Simulation summary

compound; symmetry; system; theory; remark; EA [eV]; measured
Pb3SnS3Se; R3m; (11-20) surface, 8.4 Å film; PBEsol; -; 3.47; -
HgCdTe2; Pnma, #62; (001) face, 18.0 Å film; TASK; -; 3.58; -
dicopper tin trisulfide; Cmc21, #36; (100) face, 11.4 Å film; r2SCAN; -; 4.49; -
Tl5ScS4; C2/m, #12; nanosheet, 1 layer; rVV10; -; 4.00; -
rhombohedral indium(II) selenide; -; nanosheet, 2 layers; HSE06+D3; -; 4.30; InSe (layered, R3m): electron affinity = 4.45 eV (few layers)
silicon monoselenide; Cmc21, #36; nanosheet, 1 layer; HISS; -; 4.00; -
scandium thiophosphate; -; Ti replacing Sc (Ti_Sc) in a sheet, 1 in 6; r2SCAN; -; 4.63; -
Li3BrI2; Imm2; (100) surface, 10.9 Å film; optB86b-vdW; -; 2.29; -
Ga2InTeSe2; Cm, #8; nanosheet, 1 layer; LDA; doubtful; 4.23; -
TiZnBaSe4; P4/nbm, #125; (101) face, 9.6 Å film; HSE06; -; 3.28; -
Ba3Se2Po; P-3m1, #164; (10-10) face, 4.1 Å film; HISS+SOC; -; 2.18; -
AgMgCl3; P21/m, #11; (110) face, 13.1 Å film; PBEsol; -; 4.10; -